Computed values

When CsCuScSe₃ (space group Cmcm, No. 63) is calculated with r²SCAN+rVV10, the density is 5.03 g/cm³, the energy above competing phases is 12 meV/atom, the cohesive energy is 4.19 eV/atom and the states at Fermi level is 0.69 per eV per atom.

Measurements on SrBiO3 (P21/c) find a volume of 15.38 Å³/atom (diffraction). When SrBiO₃ (space group I4/m, No. 87) is calculated with r²SCAN+rVV10, the volume is 15.4 Å³/atom.

We ran HSE06 on Sr₂ScOsO₆ (space group I4/m, No. 87) and found that its calculated band gap is 1.83 eV.

When NaVWCl₆ (space group P312, No. 149) is calculated with r²SCAN+U, the largest atomic moment is 2.52 μB and the magnetisation is 0.30 T.

When SrMgFeH5 (space group I4/mmm) is calculated with r2SCAN, the energy of formation is -0.36 eV/atom.

When TlCa₂AsTe₄ (space group Cm, No. 8) is calculated with r2SCAN, the volume is 32.4 Å³/atom.

When Nb₂W₁₃Pd₃In₂ (space group P4/mmm, No. 123) (treated as non-magnetic) is calculated with r2SCAN, the energy of formation is -0.13 eV/atom.

We ran r2SCAN on La₃SiBi₂ (space group C2/m, No. 12) and found that its net moment is 0.00 μB/atom.

When Mn₂OF₂ (space group Pna2₁, No. 33) is calculated with r²SCAN+U, the energy of formation is -2.51 eV/atom.

When CrB-type ZrCu is calculated with r2SCAN, the net moment is 0.00 μB/atom.

We ran r2SCAN on Cs₃CuFeO₄ (space group C2/c, No. 15) and found that its energy of formation is -1.39 eV/atom.

When Ba2Bi2O2Se3 (P21/c) is measured, the volume is 26.45 Å³/atom (295 K, diffraction). We ran r²SCAN+rVV10 on Ba₂Bi₂O₂Se₃ (space group C2/m, No. 12) and found that its volume is 26.3 Å³/atom.